- Na3BSeS2 (space group C2/c, no. 15): r2SCAN+D3(BJ) computed band gap 2.7 eV
- Mg3ZnO4 (space group P4/mmm, no. 123): r2SCANh computed band gap 4.3 eV
- rhombohedral CdSnO3(11-20) surface, film thickness 5.5 Å: revPBE computed band gap 1.5 eV; vs expt.: bulk CdSnO3 (ilmenite, R-3): band gap = 3.07 eV
- Si2N2O (space group Cmc21, no. 36): DFT-r2SCAN computed band gap 5.6 eV
- alpha-LiAlO2(11-20) surface, film thickness 8.5 Å: DFT-PBEsol computed band gap 3.6 eV
- TiAlO3 (space group R3c), (11-20) surface, 9.8 Å film: DFT (LDA) computed band gap 0.0 eV
- SrCu2S2(101) surface (space group I4/mmm, no. 139), film thickness 10.7 Å: DFT-PBEsol computed band gap 0.7 eV
- BaSeO3 (space group P21/m, no. 11): DFT-PBEsol computed band gap 3.7 eV
- ZnCdS2 (space group P-4m2, no. 115): r2SCAN+D3(BJ) computed band gap 2.0 eV
- TiSiC2(11-20) surface (space group P3m1, no. 156), film thickness 9.7 Å: HSEsol computed band gap 1.7 eV
- SnGeSi8 (space group P1, no. 1): DFT-PBE computed band gap 0.6 eV
- Sc2Al (space group P63/mmc), (10-10) surface, 12.7 Å film: DFT-PBE computed band gap 0.0 eV
- Si4H, 2D form: HSE06@PBE computed band gap 1.6 eV
- Mg4ZnO5 (space group R-3m, no. 166): HSE06@PBE computed band gap 5.0 eV
- Li4SrCaNb4O14 (space group Amm2): HSE06@PBE computed band gap 3.9 eV
- WSSe (space group Imm2), sheet, 2 layers: rev-vdW-DF2 computed band gap 1.3 eV; vs expt.: WSSe (P3m1): optical gap = 1.9 eV (film, 1 layer, 0 K, photoluminescence)
- HfO2 (space group P42/nmc), (100) surface, 7.1 Å film: DFT-PBEsol computed band gap 3.8 eV; vs expt.: bulk HfO2 (phase not stated): band gap = 5.6 eV
- K2Sb2HfS6(10-10) surface (space group P-3, no. 147), film thickness 17.6 Å: DFT-PBEsol computed band gap 1.6 eV
- LuH2, (111) slab, ≈14 Å thick, H → Br substitution at the outermost H sites: DFT-PBEsol computed band gap 0.0 eV
- W2Mo2S5Te3 (space group Cm, no. 8), 2D form, 1L: DFT-PBE computed band gap 1.6 eV
- YCo2B2 (space group I4/mmm), (101) surface, 6.6 Å film: DFT-r2SCAN computed band gap 0.0 eV
- Mo2Te3S (space group Cm, no. 8), 2D form, 3-layer: HSE06@PBE computed band gap 0.8 eV
- Mo2S3Se (space group Pm, no. 6), 2D form, 2-layer: HSE06@PBE computed band gap 1.5 eV; vs expt.: Mo2S3Se (alloy, P63/mmc): optical gap = 1.79 eV (1 layer, photoluminescence)
- InGa3Se4 (space group Cm, no. 8): HSE06@PBE computed band gap 1.4 eV